Simulation summary

optPBE-vdW run on Cs₂NaCdF₆ (#225), at 4 GPa finished: average volume per atom = 17.0 A^3/atom
LDA run on Be₃RuTi₄ (#229) (remark: doubtful: it includes the strain energy of another functional's geometry) finished: ΔH_mix relative to BeTi (Pm-3m) and RuTi (Pm-3m) = 46.37 meV per atom
HSE06 run on Bi2OS2 (Ibam), +4.5% shear strain between [100] and [001] finished: theoretical lowest direct band-gap energy E_dir = 2.313 eV [expt.: unstrained Bi2OS2 (tetragonal layered, CeOBiS2 type, P4/nmm): band gap 0.99 eV (powder, diffuse reflectance)]
HSE06 run on TiHf₄AlC₂ (#187) finished: theoretical VBM–CBM gap = 0.00 eV
PET-OMAD-S (machine-learned potential) run on Cu4SnGeS6 (Cm) finished: transverse acoustic velocity vT in polycrystalline form = 2.371 km s⁻¹, θD from the mean sound velocity = 298.9 K
PBEsol run on GaInSe₂ (#160) finished: average volume per atom = 23.3 A^3/atom
PET-MAD-S 1.6 (machine-learned potential) run on Sr₃GeN₃ (#148) (remark: without LO-TO splitting) finished: top zone-centre optical mode = 577 1/cm
r2SCAN run on YPd (#63) finished: electronic density of states near the Fermi level (within about 0.2 eV) = 0.667 states/eV per atom, average vF = 5.046 10⁵ m/s
PBEsol run on gamma-nitrate of potash finished: theoretical lowest direct band-gap energy E_dir = 3.016 eV
PBEsol run on BaEuIr₂Ge₆ (#38) finished: net magnetization = 0.67 Bohr magnetons per atom
rVV10 run on Ti2CAs (R3m) finished: theoretical VBM–CBM gap = 0.00 eV
MACE-MPA-0 (machine-learned potential) run on AgMgRhH₆ (#216) (remark: without LO-TO splitting) finished: top zone-centre optical mode = 1832 1/cm
vdW-DF3-opt2 run on YNi₃Cu₂ (#191), (0001) biaxial strain, ε = -0.75% finished: theoretical VBM–CBM gap = 0.00 eV
HSE06 run on PdNiO2 (R-3m), -1% biaxial strain in the (0001) plane finished: average volume per atom = 10.4 A^3/atom
PBEsol run on CdZnTe₂ (#160) finished: theoretical VBM–CBM gap = 0.70 eV
HSEsol run on Ti₄Nb₃MoN₄ (#107) (remark: doubtful: the cell and its end members may not have kept one structure) finished: ΔH_mix relative to TiMoN (P4/nmm) and TiNbN (P4/nmm) = 80.67 meV per atom
PET-MAD-S 1.6 (machine-learned potential) run on HgBe₄STe₄ (#160) finished: Hill-averaged shear modulus GH = 29.15 GPa, E_Hill = 74.06 GPa, C11 = 85.55 GPa, C12 = 33.27 GPa, C13 = 31.14 GPa, C33 = 127.9 GPa
HSEsol run on Hf2CTe (R-3m) finished: electronic density of states near the Fermi level (within about 0.2 eV) = 0.280 states/eV per atom, average vF = 3.920 10⁵ m/s
LDA (VWN) run on Hf₂TiSb (#123) finished: electronic density of states near the Fermi level (within about 0.2 eV) = 1.403 states/eV per atom, average vF = 2.068 10⁵ m/s, highest spin moment of any atom = 0.000 μB
HISS run on Sr₄As₂N (#139) (remark: doubtful: the average over energy may be far from the value at the Fermi level itself, and can even change the other way) finished: electronic density of states near the Fermi level (within about 0.2 eV) = 0.556 states/eV per atom
HISS+SOC run on InGaTe (P3m1), +2% uniaxial strain along [0001] finished: electronic density of states near the Fermi level (within about 0.2 eV) = 0.253 states/eV per atom, average vF = 8.612 10⁵ m/s, strain energy = 0.662 meV per atom, applied uniaxial stress (σ > 0 for tension) = 0.316 GPa
HSE12 run on In₃Ga₃AlAs₇ (#160) finished: theoretical VBM–CBM gap = 0.98 eV
MS2 run on CsRbK2Au2P2 (Pm) finished: orientationally averaged effective hole mass (harmonic average) = 2.263 m₀
PBEsol run on SiGe (#38) (remark: without LO-TO splitting) finished: top zone-centre optical mode = 469 1/cm [expt.: Si0.5Ge0.5 (diamond-type random alloy, Fd-3m): highest zone-centre phonon 490 cm⁻¹ (film, 300 K, Raman scattering)]
r2SCAN run on cubic perovskite BaNbO₃ (#221) finished: ΔEf = -3.12 eV per atom
PBEsol run on Ta₅Mo₃ (#65) finished: bulk modulus B0 = 232 GPa
PBEsol run on TeO2 (C2), at 3 GPa finished: cell parameter a = 6.895 Å, lattice parameter b = 4.554 Å, c = 5.293 Å, density = 6.394 g cm⁻³, mean nearest-neighbour distance = 1.945 Å, first-shell O bond distance (max.) = 2.001 Å [expt.: TeO2 (tetragonal 422, P41212) at ambient pressure: density 5990 kg/m³]
LAK run on Mg₃Au₃Ge (#166) finished: electronic density of states near the Fermi level (within about 0.2 eV) = 0.325 states/eV per atom
r2SCAN run on Sc₃ZnAl₂ (#123) finished: average volume per atom = 19.0 A^3/atom
r2SCAN run on Pd₇In (#139) (remark: without LO-TO splitting) finished: top zone-centre optical mode = 208 1/cm
PBEsol run on Y₃Sc₂InN₆ (#12), +2.4% [010] uniaxial strain finished: theoretical lowest direct band-gap energy E_dir = 0.602 eV
PET-OMAD-S (machine-learned potential) run on AgCuSc₂Se₄ (#121) finished: average volume per atom = 24.9 A^3/atom